DFT results

Calculations on orthorhombic FH₃MgRb₂ (space group Immm) with r²SCAN yield a theoretical smallest direct gap of 4.18 eV.
Calculations on cubic CoLiSnTi (space group F4̄3m) with r2SCAN shifted to the HSE06 gap yield a n∞ of 4.40, an electronic dielectric constant of 19.4, an index of refraction n for 589 nm light of 8.65, a threshold energy for direct absorption of 1 per micrometer of 2.00 eV, a theoretical absorption onset relative to the band gap of 0.49 eV and a threshold energy for direct absorption of 10 per micrometer of 2.00 eV.
Calculations on orthorhombic HfIn₃Ir₂Zr₂ (space group Amm2) with r²SCAN yield a single-crystal elastic constant C11 of 168 GPa, a single-crystal elastic constant C12 of 107 GPa, a single-crystal elastic constant C13 of 106 GPa, a single-crystal elastic constant C22 of 225 GPa, a single-crystal elastic constant C23 of 107 GPa and a single-crystal elastic constant C33 of 224 GPa.
With r2SCAN+rVV10, we obtain for hexagonal CrMoS₂Se₂ (space group P6̄m2) a pressure coefficient of the band gap dE_g/dP of -53.2 meV/GPa, a theoretical volumetric deformation potential of the energy gap of 1.91 eV, a theoretical direct-gap volume deformation potential aV of -0.68 eV, a fractional change in magnetic moment per fractional change in volume of 0.61 and a bulk modulus under hydrostatic loading of 35.8 GPa.
With r²SCAN, we obtain for tetragonal AsCa₂O₁₂W₂Y (space group I4₁/a) an average Bader volume per Ca atom of 11.6 Å³, an average Bader volume per Y atom of 11.9 Å³, an average Bader volume per W atom of 9.7 Å³, an average Bader volume per As atom of 7.0 Å³ and an average Bader volume per O atom of 13.6 Å³.
With r²SCAN, we obtain for hexagonal chromium dinitride (space group P6₃/mmc) an electron mass m* in the basal (ab) plane of 1.2 m₀ and an effective mass of electrons along the crystallographic c axis of 4.4 m₀.
Calculations on tetragonal ordered GaSb₀.₅As₀.₅ (space group I4̄2d) with r2SCAN+rVV10 yield an electron DOS mass mde of 0.042 m₀, an effective DOS Nc (T = 300 K) of 2.2e+17 cm^-3, an E_CB2 − E_CB1 of 0.62 eV, a hole effective mass mh* of 0.32 m₀, a hole density-of-states effective mass of 0.61 m₀ and an effective density of states at the valence band edge at room temperature of 1.2e+19 cm^-3.
Calculations on CaY2Sn2 (space group P4/mbm) with r²SCAN yield a mean Bader charge on yttrium atoms of 1.32 e and a mean Bader charge on tin atoms of -1.90 e.
With r²SCAN, we obtain for the 119Sn Mössbauer spectrum of Sc12Co5Sn (space group Immm) an isomeric shift of Sn referred to CaSnO₃ or SnO₂ of 1.64 mm/s, a Sn Mössbauer ΔEQ of -0.41 mm/s, an EFG tensor eigenvalue Vzz for Sn of 4.41 ×10²¹ V/m² and an asymmetry parameter of the electric field gradient at Sn of 0.93.
Calculations on CsU2(PO4)3 (space group P21/c) with r2SCAN+U yield an effective density of states at the valence band edge at room temperature of 9.4e+20 cm^-3, an E(VB) − E(VB−1) in the spin channel of the valence-band maximum of 0.00 eV and a magnitude of the VBM offset between spin channels of 2.08 eV.
Calculations on rhombohedral C₃Ta₄ (space group R3m) with r²SCAN yield an orbital-resolved DOS at EF for Ta 5d (eV⁻¹ per Ta atom) of 0.27 and an orbital-resolved DOS at EF for C 2p (eV⁻¹ per C atom) of 0.065.
Calculations on tetragonal Ga₃GePt₁₂ (space group P4/mmm) with r²SCAN yield a volume of 15 Å³ per atom.
With r²SCAN, we obtain for ScPtIn (space group P-62m) a Young's modulus E of 98.9 GPa, a Poisson coefficient of 0.36, a density of 10.1 g/cm^3, a bulk modulus under hydrostatic loading of 114 GPa, a universal elastic anisotropy index of 1.0 and a B/G ratio of 3.31.
With r²SCAN, we obtain for monoclinic GeS₃Sc₆Se₂ (space group C2/m) a worst-axis resistivity scaling figure of merit ρ0 × λ of 19.1 ×10⁻¹⁶ Ω m².
With r2SCAN+rVV10, we obtain for C12H11CdCl2N5O3 (space group P-1) an average Bader volume per Cd atom of 15.9 Å³, an average Bader volume per C atom of 9.2 Å³, an average Bader volume per O atom of 17.4 Å³, an average Bader volume per N atom of 11.1 Å³, an average Bader volume per H atom of 6.0 Å³ and an average Bader volume per Cl atom of 31.2 Å³.
With r2SCAN+rVV10 shifted to the HSE06 gap, we obtain for cotunnite (lead chloride) (space group Pnma) a refractive index for 589 nm light polarised parallel to the a-axis of 2.26, a RI at 589 nm (along b) of 2.33 and a c-axis refractive index at 589 nm of 2.26. Measurements on it find a refractive index of 2.2 (cotunnite, at 589 nm) and a refractive index of 2.199 (298 K).
With r²SCAN, we obtain for trigonal F₉K₃Li₂Pt (space group P3̄m1) an ab-plane hole mass of 8.4 m₀.
Calculations on monoclinic Ag₂MgPd₂ (space group C2/m) with r²SCAN yield an average interband ε₂ between 800 and 2500 nm of 14.
Calculations on orthorhombic FeO₁₀Se₄ (space group Pnc2) with HSE06 yield a maximum absolute local magnetic moment on Fe (atomic-sphere integration) of 4.05 μB and a maximum absolute local magnetic moment on O (atomic-sphere integration) of 0.18 μB.
Calculations on cubic CuGaRh₂ (space group Fm3̄m) with r²SCAN yield a single-crystal elastic constant C11 of 281 GPa, a single-crystal elastic constant C12 of 184 GPa and a single-crystal elastic constant C44 of 121 GPa.
Calculations on orthorhombic AsHgS₃Tl (space group Cmce) with r2SCAN+rVV10 yield a volume of 25 Å³ per atom. When AsHgS3Tl (Cmce) is measured, the volume is 25.02 Å³/atom (diffraction).
With r²SCAN, we obtain for tetragonal La₂O₂P₂RhRu (space group P4̄m2) a bare plasma frequency ωpl of 2.78 eV, a root-mean-square Fermi velocity of 5.88 ×10⁵ m/s, an interconnect figure of merit ρλ of 37.4 ×10⁻¹⁶ Ω m², a plasma frequency along the direction where it is lowest of 0.29 eV, a Drude plasma energy (maximum over directions) of 3.39 eV and an electrical resistivity times electron mean free path (ρ·λ) for transport along the best axis of 25.1 ×10⁻¹⁶ Ω m².
With r²SCAN, we obtain for orthorhombic CrPd₄Pt (space group Pmmm) a closest Pd–Pd contact distance of 2.68 angstrom, a nearest-neighbour bond length d(Cr–Pd) of 2.73 angstrom and a nearest-neighbour bond length d(Pd–Pt) of 2.77 angstrom.
Calculations on SrRuIn4 (space group Cmcm) with r²SCAN yield a D(EF) of 0.68 per eV per atom.
With r²SCAN, we obtain for orthorhombic Ge₄La₂Rh₅ (space group Fmmm) an imaginary part of the interband dielectric function at 3 eV of 10 and an imaginary part of the interband dielectric function at 5 eV of 8.6.
Calculations on rhombohedral La₃Rb₄Se₈U (space group R3̄m) with r2SCAN+rVV10 yield a formation energy per atom of -2.0 eV per atom.
With r²SCAN, we obtain for tetragonal Ag₂LaPd₄ (space group I4/mmm) a number of electrons in occupied 5d states per La atom of 1.9, an occupied La 5d band centre relative to EF of -2.87 eV, a number of electrons in occupied 4f states per La atom of 0.2, an occupied La 4f band centre relative to EF of -2.24 eV, a number of electrons in occupied 4d states per Pd atom of 9.4 and an occupied Pd 4d band centre relative to EF of -2.45 eV.
With r²SCAN, we obtain for tetragonal Al₃Au₄GeLa₂ (space group P4̄m2) a mean Bader charge on lanthanum atoms of 1.60 e, a mean Bader charge on gold atoms of -2.00 e, a mean Bader charge on aluminum atoms of 1.59 e and a mean Bader charge on germanium atoms of 0.01 e.
With r2SCAN+U, we obtain for rhombohedral cobalt(III) oxide (space group R3̄c) a number of electrons in occupied 3d states per Co atom of 7.2, an occupied Co 3d band centre relative to the VBM of -1.99 eV, a number of electrons in occupied 2p states per O atom of 5.0 and an occupied O 2p band centre relative to the VBM of -3.63 eV.
Calculations on cubic copper disulfide (space group Pa3̄) with r²SCAN yield a number of electrons in occupied 3d states per Cu atom of 9.6, an occupied Cu 3d band centre relative to EF of -2.73 eV, a number of electrons in occupied 3p states per S atom of 4.4 and an occupied S 3p band centre relative to EF of -4.45 eV.
With r²SCAN, we obtain for tetragonal Au₃Ca₂SnZn₄ (space group P4̄m2) an average Bader volume per Ca atom of 14.7 Å³, an average Bader volume per Au atom of 28.2 Å³, an average Bader volume per Zn atom of 16.5 Å³ and an average Bader volume per Sn atom of 24.6 Å³.
Calculations on rhombohedral Ce₃Na₄S₈Y (space group R3̄m) with r²SCAN yield an electron mass m* in the basal (ab) plane of 1.6 m₀ and an effective mass of electrons along the crystallographic c axis of 1.4 m₀.